Computed values

Within HISS+SOC, C$_{6}$H$_{14}$N$_{2}$Te$_{10}$ [P$\bar{1}$] (-0.8% [100] uniaxial strain) is found to have a calculated smallest direct gap of 1.689 eV.
Lu2Si2O7 [C2/m] (+1.12% shear strain between [001] and [010]) was studied in HSE06, where its calculated smallest direct gap equals 6.506 eV, its hole mass (harmonic mean over directions) equals 2.535 m_e, its energy relative to the unstrained cell equals 0.396 meV/atom and its shear stress equals 0.899 GPa. Measurements on unstrained Lu2Si2O7 (C2/m) find an optical gap of 7.15 eV (10 K, exciton peak in synchrotron VUV luminescence excitation).